First-principles data

Experiment gives unstrained RhSn2 (I4/mcm) a volume of 19.25 Å³/atom (diffraction). cubic RhSn2 [Fm-3m] ((001) biaxial strain, ε = -1%) was studied in rev-vdW-DF2, where its atomic volume equals 22.4 Å3/atom. tetragonal Cu2CrS4 [P-42m] ((001) biaxial strain, ε = +2%) was studied in LDA, where its atomic volume equals 19.0 Å3/atom. tetragonal MgLaSn2 [P4/mmm] was studied in r²SCAN, where its atomic volume equals 27.0 Å3/atom. Al4BAs5 [R3m] was studied in GFN1-xTB (tight binding), where its atomic volume equals 20.0 Å3/atom.